First-principles data

hexagonal CsMgCl3 [P63/mmc] (-4.5% biaxial strain in the (0001) plane) was studied in optB88-vdW, where its elastic strain energy equals 23.14 meV atom⁻¹ and its mean in-plane stress σ∥ (positive = tensile) equals -3.109 GPa.
orthorhombic Zr₃GeO₈ [Pmmm] (+3% strain along [010], no Poisson relaxation) was studied in HSE06@PBE, where its theoretical energy gap equals 2.86 eV.
When unstrained AlFe (Pm-3m) is measured, the ordered moment is 0 μB (for Fe). B2 AlFe ((001) biaxial strain, ε = +1.2%) was studied in PBEsol, where its near-Fermi-level density of states (DOS, window half-width ≈ 0.2 eV) equals 1.083 states/eV per atom, its ⟨vF⟩ equals 3.120 10⁵ m/s, its spin polarization near the Fermi level equals -74.59 %, its maximum local spin moment equals 0.746 μ_B, its elastic strain energy equals 2.802 meV atom⁻¹ and its mean in-plane stress σ∥ (positive = tensile) equals 3.014 GPa.
Within PBEsol, monoclinic Zn₃CdSe₃Te [Cm] (-2.4% uniaxial deformation along [010]) is found to have a unit cell dimension a of 15.49 Å, a lattice constant b of 4.019 Å, a c of 7.231 Å, a ρ_calc of 5.610 g cm⁻³, a mean NN distance of 2.494 Å and a shortest Se–X distance (X in the first shell) of 2.450 Å.